Simulation summary

- trigonal ScAl2Ge2 [#164]: PBEsol mean E_vac for a set of vacancies 0.38 eV
- (01-11) trigonal Ir3InGa2 surface [#164]: r2SCAN work function φ 4.73 eV
- orthorhombic Cu2ZnIn2S5 [#20]: r2SCAN electronic contribution to the dielectric constant from r2SCAN 7.82
- monoclinic Ag3Sb4Te8 [#10]: r2SCAN+rVV10 ΔHf 0.10 eV per atom
- orthorhombic HfZr3N [#31], N self-interstitial (N_i): r2SCAN binding energy (BE) of one additional N atom 4.01 eV, relaxation volume of one N interstitial 0.4 Å3, difference in total cell magnetic moment (with minus without one interstitial N atom) 0.00 Bohr magnetons
- 15R-zinc sulfide: r2SCAN+rVV10 volume per atom 19.4 Å^3/atom; vs observed: volume 19.85 Å³/atom (15-layer polytype, diffraction)
- Cd2TeSe [P-4m2], Ge on Te's site: the study of a defect (r2SCAN+rVV10, against HSE06's band edges) defect formation energy at mid-gap under the most favorable growth conditions 1.96 eV
- (0001) hexagonal LiAg3Au3 surface [#176]: the study of adsorption in HSE06+D4 (starting from r2SCAN's structures) COOH adsorption energy (HSE06+D4) -0.78 eV, ΔEad(COOH) − ΔEad(HCOO) from D4-corrected HSE06 0.68 eV, HCOO adsorption energy (HSE06+D4) -1.46 eV
- (0 1 0) orthorhombic GdMg2Co surface [#63]: r2SCAN work function φ 3.05 eV
- rhombohedral Ac3Rh2 [#148]: r2SCAN net magnetic moment μ 0.00 Bohr magnetons per atom
- tetragonal NaLi3GeO4 [#87]: r2SCAN modulus of rigidity (G) 22.7 GPa, Young's modulus 61.6 GPa
- orthorhombic ScAsTe [#62]: r2SCAN+rVV10 volume per atom 22.2 Å^3/atom